Simulation summary

Formula, Symmetry, Case, Theory, Remark, Result, experimental value
WMoS2Te2, -, sheet, PBEsol, -, electron affinity 3.73 eV, -
2H-tungsten(IV) sulfide, P63/mmc, -, rVV10, -, theoretical band gap 0.94 eV, "band gap = 1.32 eV (indirect, bulk)"
TaNb2N3, Cmcm, Cmcm order with 33% unlike pairs, MACE-MPA-0 (machine-learned potential), -, energy of formation -1.11 eV per atom, -
In4Te5O, Cm, -, SevenNet-l3i5+D3(BJ) (machine-learned potential), -, volume 33.5 Å³ per atom, -
cubic vanadium(IV) carbide, -, +1% biaxial strain in the (001) plane, GFN1-xTB (tight binding), without LO-TO splitting, top optical phonon 448 cm⁻¹, -
Mg2ZrSiO6, R3, on the lattice of Mg2GeSiO6, PBEsol+U, -, theoretical smallest direct gap 4.991 eV, -
CrGeO4, Cmmm, -, revPBE, -, net moment 0.33 μB per atom, -
Sr4SiIBr3, P-43m, -, PBE0@PBE, -, theoretical band gap 1.33 eV, -
NbWO5, Amm2, -, CHGNet 0.3.0 (machine-learned potential), -, volume 14.3 Å³ per atom, -
Lu2AgTl, Fm-3m, at 1.5 GPa, r2SCAN, "doubtful: the pseudopotential, basis or grid may have caused an error", lowest optical phonon at the zone centre (negative if imaginary) 69.11 cm⁻¹, -
TiGa8, I4/mmm, -, PBE, -, lattice constant a 9.003 Å; lattice constant c 3.916 Å; density 6.338 g/cm³; mean distance to the nearest neighbour 2.851 Å, -
wurtzite cadmium(II) selenide, P63mc, -, PBEsol, -, hole mass (harmonic mean over directions) 0.149 m_e; shear modulus (Hill average) 14.12 GPa; Young's modulus (Hill average) 39.02 GPa; elastic constant C11 74.79 GPa; elastic constant C12 47.90 GPa, "hole mass = 0.6 m_e (density-of-states), shear modulus = 15.29 GPa (polycrystal, 295 K, from pulse-echo speeds of sound), Young's modulus = 42 GPa, C11 = 70.46 GPa (hexagonal, single crystal, 298 K), C12 = 46.09 GPa (single crystal, 298 K)"
Zr4Nb2C3N3, P-3m1, P-3m1 order with 33% unlike pairs, PBEsol, -, volume 11.7 Å³ per atom, -
Ga2PSb, R3m, -1.2% biaxial strain in the (11-20) plane, PBE, -, volume 24.9 Å³ per atom, -
α-nickel sulphide, P63/mmc, +1% biaxial strain in the (0001) plane, RPBE, without LO-TO splitting, top optical phonon 281 cm⁻¹, unstrained NiS (R3m): highest zone-centre phonon = 370 cm⁻¹ (Raman)
Ba2NbTiO6, P4/mmm, -, PET-OMat-S (machine-learned potential), -, volume 13.8 Å³ per atom, -
Ta2WVP4, P3m1, -, SevenNet-l3i5 (machine-learned potential), -, bulk modulus 215 GPa, -
Pb2SnSeTe2, Imm2, -1.6% biaxial strain in the (010) plane, CHGNet 0.3.0 (machine-learned potential), -, volume 32.4 Å³ per atom, -
FePtNi2, Pmm2, +0.75% uniaxial strain along [100], PBEsol, -, "density of states within about 0.4 eV of the Fermi level 0.943 states/eV per atom; spin polarisation near the Fermi level -53.09 %; largest spin moment on one atom 3.036 μB; energy relative to the unstrained cell 0.383 meV/atom; uniaxial stress, positive in tension 1.500 GPa", -
cobaltous chloride, -, "sheet, +2.4% biaxial strain in its plane", PBE, -, electron affinity 5.96 eV, -
Nb2CN, I4/mmm, -, PBE, -, volume 11.0 Å³ per atom, -
fluorite-type nickel disilicide, -, -4.5% uniaxial strain along [001], PBEsol, -, lowest optical phonon at the zone centre (negative if imaginary) 307.6 cm⁻¹, -
IrCo2Ni, P4/mmm, at 16 GPa, WC, -, net moment 0.85 μB per atom, -
ScGa2Al2N5, R3m, -, MS2, -, volume 11.5 Å³ per atom, -
MgSnSi2O7, C2, -, PBE, -, static permittivity 9.9, -
Si4GeSn3, P2, +3% uniaxial strain along [010], PBEsol, -, "density of states within about 0.2 eV of the Fermi level 0.054 states/eV per atom; energy relative to the unstrained cell 5.449 meV/atom; uniaxial stress, positive in tension 2.375 GPa", -
cubic Rb3Bi, -, +0.8% uniaxial strain along [110], PET-OMAD-S (machine-learned potential), -, volume 44.2 Å³ per atom, -
hafnium(IV) sulfide, Fm-3m, -, LDA, -, volume 18.9 Å³ per atom, -
Sc2InN3, P-3m1, -, GW (G₀W₀@PBE), -, theoretical band gap 2.05 eV, -
SnSi4, R-3m, "+2.4% biaxial strain in the (10-10) plane, other dimensions held", PBE, -, "energy relative to the unstrained cell 14.30 meV/atom; mean in-plane stress, positive in tension 3.895 GPa", -
half-Heusler TiPtGe, F-43m, +1.6% biaxial strain in the (001) plane, PBEsol, -, density 9.986 g/cm³; mean distance to the nearest neighbour 2.574 Å; shortest distance from Pt to its first shell of neighbours 2.574 Å; longest distance from Pt to its first shell of neighbours 2.574 Å; strain normal to the (001) plane -1.914 %, -
Ga3PSb2, I-4m2, -, RPBE, -, volume 28.1 Å³ per atom, -